Calculated properties

| crystal | symmetry | system | functional | result | observed |
|---|---|---|---|---|---|
| Bi2Te3-type In2Te3 | R-3m | Hg substituting for In, 1 in 14 | rVV10 | unit cell dimension a 4.400 Å; c lattice constant 28.65 Å; average distance from the dopant site to its 6 nearest neighbors 3.111 Å; volume change per atom -0.531 % | - |
| rhombohedral Ba₂BiTaO₆ | - | Na dopant on a Ta site, 1 out of 4 | DFT-r2SCAN | unit cell dimension a 6.034 Å; c lattice constant 14.71 Å; average distance from the dopant site to its 6 nearest neighbors 2.209 Å; volume change per atom -2.003 % | - |
| orthorhombic palladium disulfide | - | - | r2SCAN+rVV10 | unit cell dimension a 5.479 Å; cell length b 5.560 Å; c lattice constant 7.511 Å; crystallographic density Dx 4.952 g/cc; average nearest-neighbor distance 2.164 Å; mean interlayer spacing ⟨d⟩ 3.756 Å | a = 5.46, b = 5.541, c = 7.531 Å (diffraction, on the paper's own axes), density 4.71 g/cm³ (orthorhombic) |
| NbRu2Al | Fm-3m | V substituting for Al, 1 in 8 | DFT-r2SCAN | unit cell dimension a 6.159 Å; average distance from the dopant site to its 8 nearest neighbors 2.667 Å; volume change per atom 0.146 % | - |
| ordered Sr₀.₅Ca₀.₅RhGe | P4mm | Pb dopant on a Ge site (site 2 of 2), Pb doping level: 12.5% | DFT-r2SCAN | unit cell dimension a 4.252 Å; c lattice constant 7.349 Å; average distance from the dopant site to its 4 nearest neighbors 2.758 Å; volume change per atom 1.664 % | - |
| ZrGaAl₂ | P4/mmm | Hf dopant on a Zr site, 1 out of 8 | DFT-r2SCAN | unit cell dimension a 4.065 Å; c lattice constant 4.088 Å; average distance from the dopant site to its 12 nearest neighbors 2.867 Å; volume change per atom -0.264 % | - |
| W₂Cr₂CN₃ | P6̄m2 | Mo dopant on a W site, Mo doping level: 12.5% | DFT-r2SCAN | unit cell dimension a 2.792 Å; c lattice constant 10.90 Å; average distance from the dopant site to its 6 nearest neighbors 2.166 Å; volume change per atom -0.131 % | - |
| Cd₄Hg₂S₃Se₃ | Pmm2 | Li dopant on a Cd site (site 4 of 4), 1 out of 8 | DFT-r2SCAN | unit cell dimension a 4.228 Å; cell length b 4.249 Å; c lattice constant 17.88 Å; average distance from the dopant site to its 4 nearest neighbors 2.450 Å; volume change per atom -1.921 % | - |
| Pt₂NiCu₉ | P3̄m1 | Ga dopant on a Pt site, 1 out of 6 | DFT-PBEsol | unit cell dimension a 5.123 Å; c lattice constant 6.278 Å; average distance from the dopant site to its 12 nearest neighbors 2.555 Å; volume change per atom -0.368 % | - |
| La₂PtAl₃ | R3̄m | Zn dopant on an Al site, 1 out of 12 | DFT-r2SCAN | unit cell dimension a 5.646 Å; c lattice constant 13.73 Å; average distance from the dopant site to its 6 nearest neighbors 2.830 Å; volume change per atom -0.407 % | - |
| TiMo₂S₃Se₃ | Cm | - | r2SCAN+D3(BJ) | unit cell dimension a 12.58 Å; cell length b 3.281 Å; c lattice constant 9.948 Å | - |
| PbGe2F6 | C2/m | - | DFT-r2SCAN | unit cell dimension a 9.977 Å; cell length b 6.806 Å; c lattice constant 4.558 Å; crystallographic density Dx 5.079 g/cc; average nearest-neighbor distance 1.934 Å; cell angle beta (conventional cell) 99.76 degrees | - |
| Mo5Ir4Rh | P4/mmm | - | DFT-r2SCAN | unit cell dimension a 2.748 Å; c lattice constant 19.48 Å | - |
| WMoCuAl₉ | P312 | - | DFT-r2SCAN | unit cell dimension a 4.861 Å; c lattice constant 8.717 Å | - |
| CuSbSe | P213 | Sn substituting for Sb, 1 in 8 | DFT-r2SCAN | unit cell dimension a 6.300 Å; average distance from the dopant site to its 4 nearest neighbors 2.723 Å; volume change per atom -0.156 % | - |
| TaSi2 | P3112 | Mg substituting for Ta, 1 in 9 | DFT-r2SCAN | unit cell dimension a 4.776 Å; c lattice constant 6.615 Å; average distance from the dopant site to its 10 nearest neighbors 2.730 Å; volume change per atom 0.732 % | - |
| B2 CoGa | Pm3̄m | Zr dopant on a Ga site, 1 out of 16 | DFT-r2SCAN | unit cell dimension a 2.876 Å; average distance from the dopant site to its 8 nearest neighbors 2.558 Å | - |
| WCl₃Br | C2/m | Se dopant on a Br site, 1 out of 6 | rVV10 | unit cell dimension a 11.95 Å; cell length b 6.699 Å; c lattice constant 8.040 Å; average distance from the dopant site to its 2 nearest neighbors 2.554 Å; volume change per atom -0.820 % | - |
| LaAu₃Ge | P1 | Sb dopant on a Ge site, 1 out of 7 | DFT-PBEsol | unit cell dimension a 4.924 Å; cell length b 4.932 Å; c lattice constant 5.309 Å; average distance from the dopant site to its 5 nearest neighbors 2.773 Å; volume change per atom 1.071 % | - |
| Mg₃WO₆ | P2₁/c | vanadium dopant on a W site, 1 out of 4 | DFT-r2SCAN | unit cell dimension a 5.080 Å; cell length b 5.294 Å; c lattice constant 9.037 Å; average distance from the dopant site to its 6 nearest neighbors 1.875 Å; volume change per atom -1.049 % | - |
| RhNi₃Al₄ | P4/mmm | Pt dopant on a Rh site, 1 out of 4 | DFT-r2SCAN | unit cell dimension a 2.897 Å; c lattice constant 11.62 Å; average distance from the dopant site to its 8 nearest neighbors 2.605 Å; volume change per atom 0.472 % | - |
| WSi | P4/nmm | Ge substituting for Si, 1 in 16 | DFT-r2SCAN | unit cell dimension a 3.174 Å; c lattice constant 5.586 Å; average distance from the dopant site to its 14 nearest neighbors 2.810 Å; volume change per atom 0.533 % | - |
| AlB2-type NbB2 | P6/mmm | - | DFT-r2SCAN | unit cell dimension a 3.101 Å; c lattice constant 3.327 Å | a = 3.089, c = 3.3 Å (ε, AlB2 type) |
| TiAl₂ | I4₁/amd | - | DFT-r2SCAN | unit cell dimension a 3.948 Å; c lattice constant 24.17 Å | a = 3.976, c = 24.36 Å (HfGa2 type) |